Computed values

## L12 Al₃Lu (space group Pm-3m, #221)
GGA-PBE results
remark: doubtful
volume: 18.6 Å3/atom

## CuPt-ordered GaP₀.₅As₀.₅ (space group R3m, #160), (11-20)-plane biaxial strain: +1.5%
GGA-PBE results
volume: 23.1 Å3/atom

## ZnLi (space group Pm-3m, #221)
r²SCAN results
volume: 14.3 Å3/atom
measured: ZnLi (Fd-3m): volume 15.14 Å³/atom (diffraction)

## HgZnMgTe₃ (space group Imm2, #44)
GGA-PBEsol results
volume: 31.8 Å3/atom

## CdZnSeTe (space group P3m1, #156)
PET-OMAD-S (machine-learned potential) results
volume: 28.1 Å3/atom

## Ni₂Pt₂SiGe₃ (space group Pm, #6)
GGA-PBE results
volume: 15.1 Å3/atom

## HfSSe (space group P2/m, #10), (100)-plane biaxial strain: -1.5%
rev-vdW-DF2 results
volume: 23.1 Å3/atom

## ZnBeTe₂ (space group P3m1, #156)
MACE-MPA-0 (machine-learned potential) results
volume: 26.3 Å3/atom

## ReVS₄ (space group P-3m1, #164)
PBE+D3(BJ) results
volume: 16.4 Å3/atom

## NbHfN₂ (space group P-6m2, #187), under 15 GPa
PET-MAD-S 1.6 (machine-learned potential) results
volume: 10.5 Å3/atom

## CoCu2Al (space group Immm)
GGA-PBEsol results
volume: 11.5 Å3/atom

## WHfO₅ (space group Pm, #6), (010)-plane biaxial strain: -2%
PET-OMat-S (machine-learned potential) results
volume: 13.7 Å3/atom

## AgHf₂ (space group I4/mmm, #139)
GGA-PBEsol results
volume: 19.8 Å3/atom

## Ni₂AuPtSi₂ (space group P3m1, #156), (0001)-plane biaxial strain: -1.5%
PET-OMAD-S (machine-learned potential) results
volume: 13.6 Å3/atom

## ordered AlAs₀.₇₅Sb₀.₂₅ (space group Pmm2, #25)
r²SCAN results
volume: 24.4 Å3/atom

## ordered InP₀.₈As₀.₂ (space group R3m, #160), (0001)-plane biaxial strain: +1.5%
GGA-PBE results
volume: 27.7 Å3/atom